Q: What does TPSS give for the neutral F vacancy (site 1 of 2) in F$_{6}$Li$_{2}$Mn [P4$_{2}$/mnm] (36-atom cell)?
A: The calculated widest gap near the Fermi level is 0.913 eV and the calculated gap between filled and empty levels is 0.902 eV.

Task: estimate the DFT (LDA) result for a neutral In vacancy in InGaPAs [C222] (under -2.4% of biaxial strain in the (110) plane (on the ordered crystal's own axes), 32-atom cell).
Answer: calculated widest gap near the Fermi level 0.209 eV and calculated gap between filled and empty levels 0.000 eV

Q: What does DFT-PBEsol give for the neutral Mg vacancy in sellaite (F$_{2}$Mg) (24-atom cell) (remark: doubtful)?
A: The calculated widest gap near the Fermi level is 7.200 eV.
In experiments on undoped F2Mg (P42/mnm), the optical gap is 11.8 eV (single crystal, approximate one-photon absorption edge).

Q: What does DFT-r2SCAN give for a neutral S vacancy in MgSO4 [Cmcm] (36-atom cell)?
A: The calculated widest gap near the Fermi level is 4.586 eV and the calculated gap between filled and empty levels is 4.586 eV.

Q: What does DFT-PBEsol give for BaO$_{2}$Sn [P4mm]?
A: The calculated widest gap near the Fermi level is 0.816 eV and the calculated gap between filled and empty levels is 0.816 eV.

Q: What does DFT-PBEsol give for a Ge dopant on a Ga site in Al$_{2}$B$_{2}$GaN$_{5}$ [R3m] (1 in 4)?
A: The calculated widest gap near the Fermi level is 2.709 eV and the calculated gap between filled and empty levels is 0.000 eV.

Task: estimate the DFT-PBEsol result for a sheet of BiSb3Se3Te3.
Answer: calculated widest gap near the Fermi level 0.800 eV and calculated gap between filled and empty levels 0.800 eV

Q: What does DFT (LDA) give for the neutral In vacancy in AsGa$_{2}$InP$_{2}$ [Cm] (36-atom cell)?
A: The calculated widest gap near the Fermi level is 0.670 eV and the calculated gap between filled and empty levels is 0.000 eV.

Q: What does DFT-PBEsol give for a Ge dopant on an As site in AlAs [I$\bar{4}$m2] (under -1% of biaxial strain in the (001) plane, 1 in 27)?
A: The calculated widest gap near the Fermi level is 1.017 eV and the calculated gap between filled and empty levels is 0.000 eV.
Experimentally, undoped AlAs (zincblende, F-43m) has a band gap of 2.15 eV (298 K).

Q: What does DFT-PBE give for an O dopant on a N site (next to 3 Al and 1 In) in Al$_{3}$GaIn$_{2}$N$_{6}$ [Cm] (1 in 18)?
A: The calculated widest gap near the Fermi level is 1.275 eV and the calculated gap between filled and empty levels is 0.000 eV.

Q: What does DFT-PBE give for Ba$_{2}$O$_{6}$SnZr [P4/mmm]?
A: The calculated widest gap near the Fermi level is 3.304 eV and the calculated gap between filled and empty levels is 3.304 eV.
When BaZr0.5Sn0.5O3 (alloy, Pm-3m) is measured, the band gap is 4.2 eV (UV-vis diffuse reflectance at room temperature).

Q: What does HSE06@PBE give for the neutral Hg vacancy (site 3 of 3) in GeHg$_{4}$Se$_{8}$Sn [C2] (28-atom cell)?
A: The calculated widest gap near the Fermi level is 1.117 eV and the calculated gap between filled and empty levels is 1.117 eV.

Task: estimate the DFT-PBE result for C$_{2}$HfSi [Cm].
Answer: calculated widest gap near the Fermi level 0.829 eV and calculated gap between filled and empty levels 0.829 eV

Task: estimate the HSE06@PBE result for a neutral Mo self-interstitial in AlKMo$_{2}$O$_{8}$ [P$\bar{3}$m1] (36-atom cell).
Answer: calculated widest gap near the Fermi level 2.553 eV, calculated gap between filled and empty levels 1.269 eV, net spin moment of the cell 2 μB and largest spin moment on one atom 1.664 μB

Task: estimate the DFT-HSE06 result for a Ga dopant on a Zn site (site 5 of 5) in CdS$_{3}$Se$_{3}$Zn$_{5}$ [P3m1] (5% Ga) (remark: doubtful: the run may have ended in a false, metastable or unconverged electronic or spin state).
Answer: calculated widest gap near the Fermi level 1.240 eV, net spin moment of the cell 0.000 μB and largest spin moment on one atom 0.000 μB

Q: What does PBE0 give for N substituting for C (site 4 of 5) in SiC [P3m1] (1 in 20)?
A: The calculated widest gap near the Fermi level is 2.093 eV and the calculated gap between filled and empty levels is 0.000 eV.
Experimentally, undoped SiC (6H, P63mc) has a band gap of 3.02 eV (298 K).

Q: What does DFT-HSE06 give for a P dopant on an As site in AsBeLi [P4/nmm] (1 in 8)?
A: The calculated widest gap near the Fermi level is 1.656 eV and the calculated gap between filled and empty levels is 1.656 eV.

Task: estimate the DFT-PBE result for a neutral Sc-on-Ga antisite in ScInGa2O6 [P-3m1] (30-atom cell).
Answer: calculated widest gap near the Fermi level 2.546 eV and calculated gap between filled and empty levels 2.546 eV

Task: estimate the RPBE result for a Ta dopant on a Sn site (site 2 of 3) in ordered Sn$_{0.5}$Si$_{0.5}$C [P3m1] (1 in 9).
Answer: calculated widest gap near the Fermi level 0.669 eV and calculated gap between filled and empty levels 0.000 eV

Q: What does PBE+D3 give for low cristobalite (O$_{2}$Si)?
A: The calculated widest gap near the Fermi level is 5.941 eV and the calculated gap between filled and empty levels is 5.941 eV.
As measured, O2Si (amorphous, fused silica) has a band gap of 9.0 eV (298 K).

Task: estimate the DFT-HSE06 result for neutral In on the Sc site (site 1 of 2) in Al$_{2}$InN$_{6}$Sc$_{2}$Y [P1] (36-atom cell).
Answer: calculated widest gap near the Fermi level 3.388 eV and calculated gap between filled and empty levels 3.388 eV

Q: What does DFT-PBE give for the neutral O vacancy in O$_{4}$SiZn$_{2}$ [I$\bar{4}$2d] (28-atom cell)?
A: The calculated widest gap near the Fermi level is 2.855 eV and the calculated gap between filled and empty levels is 2.855 eV.
As measured, undoped O4SiZn2 (willemite, R-3) has a band gap of 5.4 eV.

Task: estimate the DFT-HSE06 result for Sb substituting for Cd in CdGeO3 ilmenite [R-3] (25% Sb).
Answer: calculated widest gap near the Fermi level 2.402 eV, calculated gap between filled and empty levels 0.000 eV, net spin moment of the cell 0.924 μB and largest spin moment on one atom 0.152 μB

Task: estimate the HSE06@PBE result for a neutral Nb interstitial in LaYNb2O8 [C2] (24-atom cell).
Answer: calculated widest gap near the Fermi level 3.281 eV, calculated gap between filled and empty levels 1.093 eV, net spin moment of the cell 1 μB and largest spin moment on one atom 0.324 μB